C4H4N6S2 (C2/c): calculated and measured properties

### Volume
| source | value | notes |
|---|---|---|
| HSE06+D3(BJ) | 11.72 Å³/atom | calculated |
| rVV10 | 11.48 Å³/atom | calculated |
| r2SCAN+D3(BJ) | 11.4 Å³/atom | calculated |
| r2SCAN+rVV10 | 11.23 Å³/atom | calculated |
| vdW-DF2 | 12.16 Å³/atom | calculated |
| experiment | 11.82 Å³/atom | 293 K, diffraction |